Computed values

Lu2Hf2O7 (lutetium hafnate) in C2/m | HSE06 | computed band gap: 5.06 eV
Zn3NiO4 in Pm-3m | PBE | computed least direct gap: 0.62 eV
Sr4HgCdPb2 in P4/mmm | r2SCAN | volume: 33.4 Å³ per atom
FrFeSn2O6 in Cm | r²SCAN+U | largest atomic moment: 4.02 μB | magnetisation: 0.00 T | lead of parallel spins over the best other order: -2 meV per magnetic atom
CsPb2I5 in I4/mcm | PBE | volume: 44.5 Å³ per atom
MgGaSbTe in P3m1 | r²SCAN+rVV10 | formation energy: -0.57 eV per atom
α-quartz-type boron phosphate | DD-r²SCANH | computed band gap: 11.73 eV
galena (lead sulfide) | HSEsol | volume: 25.6 Å³ per atom; vs experiment: volume = 25.91 Å³/atom (150 K, diffraction)
1T-ZrS2 in P-3m1 | r2SCAN | volume: 24.0 Å³ per atom
Mn2Cu3Be3 in I4/mmm | r2SCAN | formation energy: 0.01 eV per atom
BC in P6_3mc | PBE | density: 2.80 g/cm³ | energy above competing phases: 563 meV/atom | cohesive energy: 6.56 eV/atom | states at Fermi level: 0.28 per eV per atom
VWO4 in I41md | r²SCAN+rVV10 | computed band gap: 0.00 eV
Ca2ThF8 in I4/mmm | PBE0 | computed least direct gap: 9.97 eV | density: 4.48 g/cm³
VO2 (vanadium dioxide) in C2/m | r2SCAN | density: 3.84 g/cm³ | energy above competing phases: 93 meV/atom | cohesive energy: 6.00 eV/atom; vs experiment: VO2 (P21/c): density = 4.65 g/cm³ (specific gravity), cohesive energy = 5.96 eV per atom (heats of formation)
Cu2InS3 in Cc | r²SCAN+rVV10 | volume: 19.6 Å³ per atom
CsAlGe3O8 in P-1 | r²SCAN+rVV10 | bulk modulus: 128 GPa
elpasolite Cs2KBiCl6 | HSE06 | computed band gap: 4.99 eV; vs experiment: optical gap = 3.35 eV (powder, diffuse reflectance)
Al3CrO6 in R32 | r²SCAN+U | formation energy: -3.13 eV per atom
Ti6GaSn in P-3m1 | PBE | shear modulus: 29 GPa | Young's modulus: 82 GPa
Ca3EuO4 in Pm-3m | r2SCAN | magnetic moment: 0.88 μB per atom
Cs2Tc(PO4)2 in P-3 | r2SCAN | density: 4.10 g/cm³ | energy above competing phases: 7 meV/atom | cohesive energy: 5.12 eV/atom
AuTcF7 in P-1 | r²SCAN+rVV10 | computed least direct gap: 0.73 eV
CrMnB4 in P-6m2 | PBE | density: 5.24 g/cm³ | energy above competing phases: 94 meV/atom | cohesive energy: 5.81 eV/atom | states at Fermi level: 0.55 per eV per atom
Zn2CrO4 in Fd-3m | r²SCAN+U | formation energy: -1.76 eV per atom